DFT results

According to PET-OMAD-S (machine-learned potential), AlAs2In2P (space group #119) has a minimum optical phonon frequency ω_min at the Γ point (imaginary modes negative) of 57.57 cm⁻¹. At the PET-OMat-S (machine-learned potential) level, Ag incorporated on the Zn sublattice (Ag_Zn) in kesterite-type Cu2GeTe4Zn (1 out of 5) shows a substitutional energy of 0.73 eV. At the r2SCAN level, the (0 1 0) surface of scandium titanium ruthenium silicide Sc2TiRu3Si3 (space group #38) (11.6 Å thick layer) shows a ⟨dNN⟩ of 2.501 angstrom, a slab thickness d between the centres of the outermost atoms of 10.47 angstrom and a closest atom–atom distance of 2.341 angstrom. At the PBEsol level, the Pd-Cu-Zn compound Pd6CuZn2 (space group #69) shows a formation energy of -0.33 eV atom⁻¹. According to GW (G₀W₀@r2SCAN), F2H2Sn (space group #4) has a calculated largest Eg near the Fermi energy of 5.919 eV and a calculated highest occupied to lowest unoccupied eigenvalue gap of 5.919 eV. At the r2SCAN level, Ru incorporated on the Fe sublattice (Ru_Fe) (next to 2 Al and 12 Fe) in triiron aluminide (Fe3Al) (space group #123) (1 out of 24) shows a unit-cell parameter a of 3.036 angstrom, a lattice constant c of 5.355 angstrom, an average bond length at the dopant site (14 nearest neighbors) of 2.697 angstrom and a volumetric strain based on volume per atom of 1.127 %. At the r2SCAN level, Li incorporated on the Zn sublattice (Li_Zn) in Sr-Mg-Zn compound Sr2MgZn (space group #123) (10% Li doping) shows a unit-cell parameter a of 3.965 angstrom, a lattice constant c of 8.448 angstrom, an average bond length at the dopant site (8 nearest neighbors) of 3.475 angstrom and a volumetric strain based on volume per atom of 0.825 %. At the PBEsol level, the (0 0 1) surface of GeN2Sr (space group #14) (13.1 Å thick layer) shows a VBM depth below vacuum of 3.35 eV. According to PBEsol, the (11-20) surface of HLuTe (space group #187) (5.8 Å thick layer) has a surface energy per unit area of 1.01 J m⁻². According to r2SCAN+rVV10, the (11-20) surface of CsMnBiCl6 (space group P312) (6.8 Å film) has a net spin moment of 0.56 Bohr magnetons per atom. At the HSE06 level, the (1 0 0) surface of Mg-Y-Ga compound MgY2Ga2 (space group #127) (14.6 Å thick layer) shows a N(E) within ~0.2 eV of EF of 0.582 states/eV per atom. At the HSE06 level, the (100) surface of AgCu2Al2 (space group P4/mbm) (10.7 Å film) (remark: doubtful) shows an electron work function of 4.43 eV. According to revTPSS, the barium arsenide BaAs3 (space group #12) (remark: doubtful: it includes the strain energy of another functional's geometry) has a formation energy of -0.71 eV atom⁻¹. At the r2SCAN level, a neutral In vacancy (next to 1 Ge and 2 In) in Ba3In4Ge2 (space group C2/m) (27-atom cell, from the pure elements) (remark: doubtful: it includes the strain energy of another functional's geometry) shows a formation enthalpy of 1.17 eV. At the PBEsol level, the (0 0 1) surface of Cu-In compound CuIn4 (space group #125) (5.8 Å thick layer) shows a calculated energy gap of 0.00 eV. At the SevenNet-0 (machine-learned potential) level, YbPdPt4 (space group Cmmm) shows a mean atomic volume of 18.3 Å³/atom. At the BLYP level, Ni substituting for Pt (8-fold site) in Y2HfPt3Si4 (space group P-4m2) (1 in 9) (remark: doubtful: it includes the strain energy of another functional's geometry) shows a substitutional energy of 1.19 eV. At the r2SCAN level, a 2D sheet of titanium vanadium tin sulfide Ti2VSn2S10 (space group #12) (thickness of 2 layers) shows a largest single-site spin moment (m_max) of 1.048 Bohr magnetons. At the r2SCAN level, TiSi2-type titanium digermanide shows a unit-cell parameter a of 5.045 angstrom, a b-axis lattice constant of 8.626 angstrom, a lattice constant c of 8.732 angstrom, a ρ of 6.752 g/cc, a ⟨dNN⟩ of 2.616 angstrom and a closest atom–atom distance of 2.616 angstrom. When it is measured, a = 8.611, b = 5.031, c = 8.789 Å (powder XRD, on the paper's own axes) and the density is 6.69 g/cm³ (TiSi2 type, X-ray). According to HSE12s, the (0 1 0) surface of hafnium tantalum niobium oxide Hf2TaNbO8 (space group #35) (10.2 Å thick layer) (remark: doubtful: a label or description may not fit the structure that was computed) has a N(E) within ~0.2 eV of EF of 0.284 states/eV per atom. According to r2SCAN, the Ti-Pd compound TiPd3 (space group #139) has a N(E) within ~0.4 eV of EF of 0.573 states/eV per atom. At the r2SCAN level, I incorporated on the Te sublattice (I_Te) (site 2 of 2) in GeSc4Te3 (space group #65) (1 out of 12) shows a substitutional energy of 1.20 eV. According to r2SCAN, the neutral Fe vacancy (V_Fe) (site 4 of 4) in Nb-Fe-Al compound NbFe8Al3 (space group #156) (relative to the pure elements, supercell of 36 atoms) has a formation enthalpy of 1.37 eV. According to PBEsol, Pb6STe5 (space group #12) has a formation energy of -0.38 eV atom⁻¹.